Computed values

At the HSE06 level, V3Mo3Al2C4 in P-3m1 (on the lattice of Ta3Mo3Al2C4) shows an average DOS within approximately ±0.4 eV of the Fermi level of 0.555 states/eV per atom.
At the PBEsol level, CaSnO3 (calcium tin oxide) in R3c shows a mean atomic volume of 13 Å3/atom. Measurements on CaSnO3 (Pm-3m) find a volume of 10.97 Å³/atom (diffraction).
According to MACE-MPA-0 (machine-learned potential), SnHgYb in P6_3mc (-2% biaxial strain in the (0001) plane) has an energy relative to the unstrained structure of 9.181 meV/atom and an average in-plane normal stress (+ tensile, − compressive) of -2.909 GPa.
According to HLE17, rock-salt zinc(II) oxide in Fm-3m (-0.5% uniaxial strain along [111]) has a theoretical smallest direct gap of 2.952 eV. In the lab, unstrained ZnO (P63mc) shows a band gap of 3.4 eV (0 K).
According to SevenNet-0 (machine-learned potential), MgCd2ZnSO3 in Pm (-0.8% uniaxial strain along [010]) (remark: without LO-TO splitting) has a top zone-centre optical mode of 488 cm-1.
According to HSE06, CsRbCd2P2 in P4mm (-0.8% biaxial strain in the (001) plane) has a mean atomic volume of 29 Å3/atom.
According to r2SCAN, InGaV2O8 in C2/m has a mass per unit volume of 4.602 g cm⁻³, a mean distance to the closest neighbouring atom of 1.761 Å, a cell parameter a of 8.346 Å, a lattice parameter b of 5.646 Å, a c of 6.347 Å and a β (conventional cell) of 90.03 degrees.
According to PET-MAD-S 1.6 (machine-learned potential), SnAg4Sb in P4/mmm (+1.5% biaxial strain in the (110) plane) (remark: without LO-TO splitting) has a top zone-centre optical mode of 138 cm-1.
According to r2SCAN, BaIrPdO6 in P312 (-0.8% biaxial strain in the (0001) plane) has a lowest zone-center optical phonon frequency (negative if imaginary) of 87.40 cm-1.
According to MS-PBEl, BaAl in Pm-3m has an average DOS within approximately ±0.2 eV of the Fermi level of 0.844 states/eV per atom and a mean magnitude of the group velocity on the Fermi surface of 4.844 10⁵ m/s.
At the PBEsol level, Al2TlIn2Sb5 in Imm2 shows a formation energy from the elements of 0.0 eV atom⁻¹.
According to PBEsol, Ir3CoSb4S4 in R3 has a θD from elastic constants of 391.4 K.